First-principles data

Compound & Space group & System & lab value & Method & Remark & Result \\
\hline
Zr$_2$Ni$_3$Si & P6$_3$/mmc & - & - & DFT (PBE) & - & unit-cell edge length a 5.025 angstrom; c-axis lattice parameter 7.805 angstrom \\
CdMnTe$_2$ & I$\bar{4}$2d & - & - & DFT (PBEsol) & not the ground state & maximum local spin moment 4.226 μB \\
TaNbMo & P3m1 & - & - & PW91 & - & average volume per atom 17.3 Å3/atom \\
ordered In$_{0.75}$Ga$_{0.25}$P$_{0.5}$As$_{0.5}$ & Pmm2 & - & - & DFT (PBEsol) & - & average volume per atom 25.3 Å3/atom \\
ordered Si$_{0.625}$Ge$_{0.375}$ & P$\bar{4}$3m & +2.4% biaxial (111) strain at constant perpendicular cell length & - & GLLB-SC & - & hole effective mass (harmonic mean over directions) 0.169 mₑ \\
ordered Sc$_{0.875}$In$_{0.125}$N & C2/m & +1% biaxial (010) strain at constant perpendicular cell length & - & DFT (PBEsol) & - & calculated VBM–CBM gap 0.37 eV \\
rock-salt vanadium(III) nitride & - & - & shear modulus 142 GPa (NaCl type), Young's modulus 380 GPa (cubic, 298 K); VN (Fm-3m): C11 533 GPa (film, line-focus acoustic microscopy), C12 135 GPa (film, line-focus acoustic microscopy) & rSCAN & - & N(E) within ~0.2 eV of E$_F$ 0.830 states/eV per atom; average electron speed at the Fermi level 4.429 10⁵ m/s; shear modulus (VRH average) 176.2 GPa; Young's modulus (Voigt–Reuss–Hill average) 451.4 GPa; elastic modulus C$_{11}$ 673.4 GPa; elastic modulus C$_{12}$ 178.4 GPa \\
CaGa & Cmcm & - & - & DFT (LDA) & - & N(E) within ~0.2 eV of E$_F$ 0.545 states/eV per atom \\
Cu2SnSiO4 & P-3m1 & - & - & rVV10 & - & N(E) within ~0.2 eV of E$_F$ 0.310 states/eV per atom \\
NiRu$_3$Si$_8$ & Pm$\bar{3}$m & in the Co$_3$NiSi$_8$ lattice & - & DFT (PBEsol) & - & N(E) within ~0.4 eV of E$_F$ 0.370 states/eV per atom \\
Ta$_4$Pb$_4$C$_5$Ge$_3$ & P3m1 & - & - & PET-OMat-S (machine-learned potential) & doubtful: it includes the strain energy of another functional's geometry & enthalpy of formation 0.80 eV atom⁻¹ \\
ordered Mo$_{0.75}$W$_{0.25}$S$_2$ & Imm2 & - & - & r2SCAN+D3(BJ) & - & enthalpy of formation -1.04 eV atom⁻¹ \\